Benchmark for K3ErV2O8 (P-3m1)

Lattice constant a
- calculated, PBEsol: 5.877 Å
- expt.: 5.88 Å (293 K, diffraction)

Lattice constant c
- calculated, PBEsol: 7.501 Å
- expt.: 7.604 Å (293 K, diffraction)

Volume
- calculated, r2SCAN+rVV10: 15.76 Å³/atom
- calculated, PBEsol: 16.03 Å³/atom
- calculated, r2SCAN: 16.09 Å³/atom
- calculated, PET-OMat-S (machine-learned potential): 16.98 Å³/atom
- expt.: 16.26 Å³/atom (293 K, diffraction)